Compound, Symmetry, Theory, Remark, Theoretical band gap [eV], measured
YPS₄ (yttrium thiophosphate), #142, HSE06, -, 3.23, -
LaY₃S₆, #11, HSE06, -, 1.88, -
LaSbO4, P21/c, HSE06, -, 4.96, -
CaFe2O4-type CaCo₂O₄, -, HSE06, -, 3.56, -
In₃₂BP₃₁, #215, HSE06, -, 0.00, -
Pd3Ga, I4/mmm, r²SCAN, -, 0.00, -
LaPd₂Sb₂, #129, r²SCAN, -, 0.00, "band gap = 0 eV (a metal, no gap)"
Pr₅UN₆, #12, r2SCAN+rVV10, 4f levels left out, 0.00, -
CdUF₆, #225, HSE06, -, 3.52, -
KGd₂CuS₄, #63, HSE06, -, 1.92, -
beta-gallium oxyhydroxide, -, HSE06, -, 5.30, "GaO(OH) (Pnma): band gap = 4.9 eV (nanostructure, UV-vis absorption)"
ErAgTe₂, #113, HSE06, 4f levels left out, 1.39, -